DFT results

Y3NiSn2 (space group Pnma) by DFT-r2SCAN -> volume per atom 25.5 Å³/atom
NaCl-type lutetium mononitride by r2SCAN+rVV10 -> volume per atom 13.2 Å³/atom [experimental value: volume 13.53 Å³/atom (diffraction)]
ZrTe2O8 (space group C2/m) by DFT-r2SCAN -> volume per atom 13.1 Å³/atom
ordered Sb2Se1.5S1.5 (space group P2_1/m) by r2SCAN+rVV10 -> volume per atom 26.4 Å³/atom
CaIrSi (space group Pnma) by DFT-PBEsol -> volume per atom 17.5 Å³/atom
MgMn2O3 (space group P-3m1) by r2SCAN+U -> volume per atom 10.4 Å³/atom
RuTaO5 (space group P2/m) by DFT-r2SCAN -> volume per atom 11.8 Å³/atom
Cu16Hg8Si7PoTe32 (space group P-42m) by HSEsol -> volume per atom 27.7 Å³/atom
SrCaAgIO6 (space group Pc) by DFT-HSE06 -> volume per atom 13.9 Å³/atom
strontium digermanide (space group I4_1/amd) by DFT-r2SCAN -> volume per atom 25.4 Å³/atom [experimental value: SrGe2 (P-3m1): volume 25.11 Å³/atom (diffraction)]
Hf3C2As2 (space group R-3m) by DFT-r2SCAN -> volume per atom 15.2 Å³/atom
Rb4ZnTe5 (space group Ibam) by r2SCAN+rVV10 -> volume per atom 41.7 Å³/atom
La2WMoN6 (space group Pc) by DFT-r2SCAN -> volume per atom 13.1 Å³/atom
ThSiO4 (space group Ia-3d) by DFT-r2SCAN -> volume per atom 13.3 Å³/atom [experimental value: ThSiO4 (I41/amd): volume 13.43 Å³/atom (diffraction)]
Ti2W2N3 (space group I4/mmm) by DFT-r2SCAN -> volume per atom 10.7 Å³/atom
Sc4Zr2Cu8Be12Zn3 (space group I4/mmm) by DFT (LDA) -> volume per atom 11.8 Å³/atom